Simulation summary

[r2SCAN] Ti6InSi (P-6m2): resistivity at 300 K = 122.8 μΩ cm
[r2SCAN] ZrTi4C5 (I4/m): resistivity at 300 K = 16.6 μΩ cm
[r2SCAN] ScTaC2 (R-3m): resistivity at 300 K = 18.5 μΩ cm
[r2SCAN] NiPd4Al5 (P4/mmm), keeping the NiCu4Al5 lattice: resistivity at 300 K = 6.0 μΩ cm
[r2SCAN] Sc2HfGa5 (I4mm): resistivity at 300 K = 43.5 μΩ cm
[PBEsol] LaIr3Ni2 (P6/mmm): resistivity at 300 K = 24.0 μΩ cm
[PBEsol] HfNb3Ga2N2 (P3m1): resistivity at 300 K = 40.0 μΩ cm
[PBEsol] Ag3CuAl2 (P3m1): resistivity at 300 K = 8.3 μΩ cm
[PBEsol] VNiSi (Imma): resistivity at 300 K = 37.3 μΩ cm
[PBEsol] Hf4SeS (P-6m2): resistivity at 300 K = 54.8 μΩ cm
[r2SCAN] Y2PdSi (Amm2): resistivity at 300 K = 48.7 μΩ cm
[r2SCAN] YLuH4 (P4/mmm), SL with (m, n) = (1, 1): resistivity at 300 K = 16.0 μΩ cm
[PBEsol] Au (gold), -3% [001] uniaxial strain (remark: doubtful: the k-mesh, or the interpolation on it, may be too coarse): resistivity at 300 K = 2.4 μΩ cm [measured: unstrained Au (Fm-3m): resistivity = 2.21 μΩ cm (at 293 K)]
[PBEsol] WC-type NbN (P-6m2) (remark: doubtful): resistivity at 300 K = 30.6 μΩ cm [measured: NbN (fcc, Fm-3m): resistivity = 78 μΩ cm]
[PBEsol] B2 ruthenium monoaluminide (Pm-3m), -1% biaxial strain parallel to (110): resistivity at 300 K = 6.3 μΩ cm [measured: unstrained RuAl (Pm-3m): resistivity = 14.3 μΩ cm (polycrystal, 300 K, van der Pauw)]
[PBEsol] TiMoZnAl (Pmmm), keeping the TiMoAuAl lattice: resistivity at 300 K = 19.8 μΩ cm
[r2SCAN] MgMoRu2 (P4/mmm): resistivity at 300 K = 25.1 μΩ cm
[PBEsol] Zr2CO (Pmma): resistivity at 300 K = 30.8 μΩ cm
[r2SCAN] Si2CGe (P63mc), -2.25% biaxial strain parallel to (0001): resistivity at 300 K = 37.3 μΩ cm
[r2SCAN] HfZn2Ge (P4/mmm): resistivity at 300 K = 12.9 μΩ cm
[PBEsol] TiMoAu (P4/nmm): resistivity at 300 K = 14.4 μΩ cm
[PBEsol] MgY3N (Pmmm): resistivity at 300 K = 39.4 μΩ cm
[PBEsol] CaNiSn2Ge (I4mm): resistivity at 300 K = 23.6 μΩ cm
[PBEsol] D019 WIr3 (P63/mmc): resistivity at 300 K = 16.3 μΩ cm